Within PBEsol, a phosphorus-for-oxygen substitution (PO) (site 1 of 2) in rhombohedral CaNi4O8 (R-3m, No. 166) (1 in 16) (remark: doubtful: the moment doesn't fit the electron count, so bands are partly filled on this k-mesh) is found to have a density of states within about 0.4 eV of the Fermi level of 0.433 states/eV per atom, a spin polarisation near the Fermi level of 39.32 %, a net spin moment of the cell of 2.861 μB and a largest spin moment on one atom of 1.314 μB.

The (010) facet of monoclinic VAlO3 (P21/m, No. 11) (12.2 Å film) was studied in r2SCAN (remark: not the ground state), where its ionization potential equals 3.94 eV.

tetragonal Ta3Mo4 (I4/mmm, No. 139) was studied in EAM (force field), where its bulk modulus equals 225 GPa.

The (010) facet of orthorhombic La2In (Pnma, No. 62) (11.1 Å film) was studied in r2SCAN, where its work function equals 3.08 eV.

orthorhombic calcium silicon nitride (CaSiN2) (Pna21, No. 33) was studied in RS-DDH, where its calculated widest gap near the Fermi level equals 5.351 eV and its calculated gap between filled and empty levels equals 5.351 eV. When CaSiN2 (orthorhombic, Pbca) is measured, the optical gap is 4.16 eV (approximate value, diffuse reflection spectrum).

orthorhombic ZrNbFe2P2 (Pmn21, No. 31) was studied in MS0, where its density of states within about 0.4 eV of the Fermi level equals 0.573 states/eV per atom.

Within MS0, tetragonal CaPdMnGe2 (I-4m2, No. 119) is found to have a net magnetic moment of 0.73 μB per atom.

The (101) facet of tetragonal MoPt (P4/mmm, No. 123) (9.0 Å film) was studied in LDA (remark: doubtful: it includes the strain energy of another functional's geometry), where its surface energy equals 2.57 J/m².

Within r2SCAN, a neutral Mg-on-Ge antisite (8-fold site) in BaMg4Ge3 (P4/mmm) (32-atom cell) is found to have a density of states within about 0.4 eV of the Fermi level of 0.209 states/eV per atom.

tetragonal potassium azide was studied in HSE06, where its shear modulus (Hill average) equals 12.36 GPa, its Young's modulus (Hill average) equals 30.96 GPa, its elastic constant C11 equals 43.47 GPa, its elastic constant C12 equals 16.03 GPa, its elastic constant C13 equals 9.61 GPa and its elastic constant C33 equals 33.35 GPa. When it is measured, the C13 is 11.7 GPa (ultrasonic) and the C33 is 32.3 GPa (ultrasonic).

Within PBEsol, the (11-20) facet of LiNbO3-type magnesium titanate (R3c, No. 161) (5.1 Å film) is found to have a calculated band gap of 3.38 eV. In the lab, bulk MgTiO3 (R-3) shows a band gap of 3.7 eV (298 K).

Within HSE06, the (11-20) surface of VMo2C2 (R-3m) (7.4 Å film) is found to have a density of states within about 0.2 eV of the Fermi level of 0.459 states/eV per atom.

V substituting for Al in C11b Cr2Al (I4/mmm) (1 in 9) was studied in PBEsol, where its substitution energy equals 0.25 eV.

Within PBEsol, the (311) facet of cubic PtAg3 (Pm-3m, No. 221) (7.3 Å film) is found to have a surface energy of 1.46 J/m².

hexagonal ordered LaCuGe0.5Sn0.5 (P-6m2, No. 187) was studied in r2SCAN (remark: doubtful), where its density of states within about 0.2 eV of the Fermi level equals 0.374 states/eV per atom.

Within SevenNet-l3i5 (machine-learned potential), Ca4Al5NiO13 (P1) (close pair) is found to have an interaction energy of the pair (negative for attraction) of 0.130 eV.

Within PBEsol, Ti2GaSnGe2 (P1) is found to have a volume of 16.8 Å³ per atom.

Within PBEsol, monoclinic cesium ozonide (CsO3) (P21/c, No. 14) is found to have a formation energy of -0.65 eV per atom.

The (001) facet of orthorhombic Ca3VN3 (Cmcm, No. 63) (10.0 Å film) was studied in r2SCAN, where its electron affinity equals 2.28 eV.

Within r2SCAN, a bismuth-for-antimony substitution (BiSb) in monoclinic Mg2RhNiSb2 (C2/c, No. 15) (1 in 8) is found to have a density of states within about 0.4 eV of the Fermi level of 0.547 states/eV per atom.

Within PBE0, a nitrogen-for-carbon substitution (NC) (site 6 of 7) in rhombohedral Ti2Si5C7 (R3m, No. 160) (14.3% N) (remark: doubtful: the moment doesn't fit the electron count, so bands are partly filled on this k-mesh) is found to have a calculated widest gap near the Fermi level of 0.463 eV, a calculated gap between filled and empty levels of 0.000 eV, a net spin moment of the cell of 0.625 μB and a largest spin moment on one atom of 0.558 μB.

An iron-for-molybdenum substitution (FeMo) in hexagonal W2MoSe2Te4 (P-6m2, No. 187) (1 in 4) was studied in TM (remark: doubtful: it includes the strain energy of another functional's geometry), where its substitution energy equals 2.49 eV.

A neutral gallium vacancy (VGa) (site 1 of 2) in rhombohedral InGa2Al4N7 (R3m, No. 160) (42-atom cell) was studied in HSE06 (remark: doubtful), where its calculated widest gap near the Fermi level equals 0.775 eV.

Nb substituting for Hf in NaLaHf2O6 (Imm2) (1 in 8) was studied in DD-PBE0, where its calculated widest gap near the Fermi level equals 3.306 eV, its calculated gap between filled and empty levels equals 2.177 eV, its net spin moment of the cell equals 1 μB and its largest spin moment on one atom equals 0.503 μB.

Within PBEsol, the (010) facet of monoclinic Sr3Ir2Ga4 (C2/m, No. 12) (6.7 Å film) is found to have a mean distance to the nearest neighbour of 2.664 Å, a distance between the film's outermost nuclei of 4.779 Å and a shortest distance between two atoms of 2.382 Å.

Within PBEsol, orthorhombic PtAl3InGa (I212121, No. 24) is found to have a formation energy of -0.38 eV per atom.

A neutral titanium vacancy (VTi) (10-fold site) in tetragonal Ti3Te2 (I4/mmm, No. 139) (45-atom cell) was studied in mBEEF, where its density of states within about 0.4 eV of the Fermi level equals 0.758 states/eV per atom.

Within r²SCAN-L, a neutral platinum self-interstitial (Pt_i) in tetragonal SrMg2PtGe (I4mm, No. 107) (25-atom cell) is found to have a density of states within about 0.4 eV of the Fermi level of 0.437 states/eV per atom.

Within HSE12, the (010) facet of monoclinic Zn3Se2Te (Cc, No. 9) (6.1 Å film) is found to have an ionization potential of 6.36 eV.

monoclinic Zr2NiGe2 (C2/m, No. 12) was studied in HSE06, where its density of states within about 0.4 eV of the Fermi level equals 0.366 states/eV per atom.

Within optPBE-vdW, the (010) surface of Cd2Hg3STe4 (Cm) (6.8 Å film) is found to have an electron affinity of 4.36 eV.

Within PBEsol, a neutral carbon self-interstitial (C_i) in trigonal Hf8Ga2C3N3 (P-3m1, No. 164) (48-atom cell) is found to have a density of states within about 0.4 eV of the Fermi level of 0.284 states/eV per atom.